SnAlLiF₆ (R3m)
functional: r2SCAN
formation enthalpy: -3.18 eV atom⁻¹

Ba3Zr2Se3S4 (I4/mmm)
functional: r2SCAN+rVV10
mean atomic volume: 27.8 Å3/atom

Lu2CdSe4 (Fd-3m)
functional: HSE06
computed Eg: 1.51 eV

Ruddlesden–Popper Ti₃Ag₂La₂O₁₀
functional: r2SCAN
mean atomic volume: 12.5 Å3/atom
measured: volume 12.43 Å³/atom (diffraction)